With r²SCAN, we obtain for platinum incorporated on the niobium sublattice in CrB-type niobium monoboride (on 1 of 14 sublattice sites) a lattice constant a of 3.290 Å, a lattice constant b of 8.797 Å, a lattice constant c of 3.142 Å, a mean distance from the doped site to its 7 nearest neighbours of 2.466 Å and a change in volume per atom of -0.428 %.
Calculations on Cs$_2$HgClBr$_3$ [Immm] with HSE06 yield a lattice constant a of 5.598 Å, a lattice constant b of 5.688 Å, a lattice constant c of 17.47 Å, a density of 4.427 g/cm³, a mean distance to the nearest neighbour of 3.005 Å and a shortest distance between two atoms of 2.695 Å.
Experiment gives Ag2Al (Mg type (hP2), P63/mmc) a density of 8.12 g/cm³. Calculations on the Ag-Al compound Ag$_2$Al [P2$_1$/m] with r²SCAN yield a lattice constant a of 4.802 Å, a lattice constant b of 2.999 Å, a lattice constant c of 7.208 Å, a density of 8.110 g/cm³, a mean distance to the nearest neighbour of 2.731 Å and a β of the conventional cell of 106.8 °.
With r²SCAN, we obtain for Cr substituting for Fe (next to 8 Fe) in Fe3Ge [Fm-3m] (1 in 24) a lattice constant a of 5.760 Å, a mean distance from the doped site to its 8 nearest neighbours of 2.531 Å and a change in volume per atom of 0.406 %.
With PBEsol, we obtain for Sn$_3$Ge$_3$S$_2$Te$_4$ [Cm] a lattice constant a of 21.90 Å, a lattice constant b of 4.185 Å, a lattice constant c of 7.379 Å and a β of the conventional cell of 109.6 °.
Calculations on Zr$_4$CuSe$_4$S$_4$ [F-43m] with r²SCAN yield a lattice constant a of 10.56 Å, a density of 4.925 g/cm³, a mean distance to the nearest neighbour of 2.522 Å and a shortest distance between two atoms of 2.333 Å.
When Hf2Ge (I4/mcm) is measured, a = 6.596, c = 5.291 Å (polycrystal, X-ray powder diffraction). Calculations on the hafnium germanide Hf$_2$Ge [I4/mcm] with r²SCAN yield a lattice constant a of 6.609 Å and a lattice constant c of 5.274 Å.
With r²SCAN, we obtain for Te substituting for In in In2Ge2O7 [I41/amd] (1 in 8) a lattice constant a of 6.955 Å, a lattice constant c of 9.847 Å, a mean distance from the doped site to its 2 nearest neighbours of 2.080 Å and a change in volume per atom of 2.648 %.
Calculations on ordered In$_{0.25}$Al$_{0.75}$N [Pm] with r²SCAN yield a lattice constant a of 5.189 Å, a lattice constant b of 3.195 Å, a lattice constant c of 5.591 Å and a β of the conventional cell of 90.31 °.
Calculations on chromium incorporated on the nickel sublattice in Ni$_2$VPO$_7$ [Cm] (on 1 of 6 sublattice sites) with HSE06 yield a lattice constant a of 6.441 Å, a lattice constant b of 8.314 Å, a lattice constant c of 4.699 Å, a mean distance from the doped site to its 6 nearest neighbours of 1.998 Å and a change in volume per atom of 0.211 %.
With PBEsol, we obtain for zinc incorporated on the cobalt sublattice (next to 8 Co and 4 Pd) in Co-Pd compound Co$_5$Pd$_3$ [I4/mmm] (on 1 of 20 sublattice sites) a lattice constant a of 5.177 Å, a lattice constant c of 7.323 Å, a mean distance from the doped site to its 12 nearest neighbours of 2.648 Å and a change in volume per atom of 0.666 %.
As measured, Sb (R-3m) has a = 4.31, c = 11.279 Å (arsenic structure, 299 K, X-ray diffraction) and a density of 6.69 g/cm³ (300 K). Calculations on rhombohedral Sb [R-3m] with r²SCAN yield a lattice constant a of 4.339 Å, a lattice constant c of 11.68 Å, a density of 6.373 g/cm³, a mean distance to the nearest neighbour of 2.920 Å and a mean distance from Sb to its 3 nearest neighbours of 2.920 Å.
Calculations on the Co-Ni-Al compound Co$_3$NiAl$_3$ [R3m] with PBEsol yield a lattice constant a of 2.638 Å and a lattice constant c of 41.79 Å.
Calculations on Zn substituting for Sb in Cs3SbTe3 [R3m] (1 in 4) with r²SCAN yield a lattice constant a of 12.21 Å, a lattice constant c of 7.822 Å, a mean distance from the doped site to its 3 nearest neighbours of 2.574 Å and a change in volume per atom of -0.873 %.
With r²SCAN, we obtain for Sb substituting for Co in Ba2CoWO6 [Fm-3m] (1 in 4) a lattice constant a of 8.209 Å, a mean distance from the doped site to its 6 nearest neighbours of 2.166 Å and a change in volume per atom of 4.493 %.
Calculations on Hf2SnS2Se4 [P3m1] with r2SCAN+D3(BJ) yield a lattice constant a of 3.731 Å and a lattice constant c of 18.34 Å.